First-principles data

## Zn2HgSn2Se5 in R3m
SevenNet-l3i5 (machine-learned potential) results
volume: 29.9 Å³/atom

## SrMg2Hg6 in Immm, +3.6% biaxial strain in the (001) plane
DFT (PBEsol) results
volume: 24.8 Å³/atom

## FePtCo4 in Pmm2
DFT (PBEsol) results
volume: 11.4 Å³/atom

## In4GaP4Bi in R3m
r2SCAN meta-GGA results
volume: 26.8 Å³/atom

## Ga2TeSe in Ima2, ε_biax = -1.5% in the (001) plane
r2SCAN meta-GGA results
volume: 26.3 Å³/atom

## MgC2 in P42/mnm
r2SCAN+rVV10 results
volume: 12.6 Å³/atom

## Be2AsN3 in Cmc21
PET-OMat-S (machine-learned potential) results
volume: 8.8 Å³/atom

## AlCo3W2 in P4/mmm
r2SCAN meta-GGA results
volume: 12.3 Å³/atom

## YIrSi3 in I4mm
r2SCAN meta-GGA results
volume: 17.1 Å³/atom

## In2AgPt3 in P4/mmm
PET-OMAD-S (machine-learned potential) results
volume: 16.8 Å³/atom

## In2Pb3O5Se in P4/mmm
DFT (PBEsol) results
volume: 17.0 Å³/atom

## Na2CsP in R3m
r2SCAN meta-GGA results
volume: 34.9 Å³/atom

## InSc3YN5 in Imm2
MACE-MPA-0 (machine-learned potential) results
volume: 12.5 Å³/atom

## Zn2Ni3Pt3 in Pmmm
r2SCAN meta-GGA results
volume: 13.1 Å³/atom

## Ta3B2 in P4/mbm
DFT (PBEsol) results
volume: 12.4 Å³/atom

## Sn2CdPb2S5 in R-3m, ε_biax = +0.5% in the (0001) plane
DFT (PBEsol) results
volume: 23.7 Å³/atom

## FeAl in R-3m
r2SCAN meta-GGA results
remark: not the ground state
volume: 13.1 Å³/atom
measured: FeAl (Pm-3m): volume 12.32 Å³/atom (diffraction)

## IrV7 in I4/mmm
DFT-LDA results
volume: 12.6 Å³/atom

## SbH4Br in P4/nmm
r2SCAN+D3(BJ) results
volume: 14.9 Å³/atom

## TiSTe in P2/m
r2SCAN+rVV10 results
volume: 23.4 Å³/atom

## InAgMg5 in P4/mmm
HSE06 hybrid DFT results
volume: 22.3 Å³/atom

## Sb2Se2Te in R3m
optPBE-vdW results
volume: 30.4 Å³/atom
measured: volume 28.79 Å³/atom (diffraction)

## Ir2MgN6 in Cmmm
DFT (PBEsol) results
volume: 11.2 Å³/atom

## Re2Nb2S7Te in Pm
rVV10 results
volume: 19.9 Å³/atom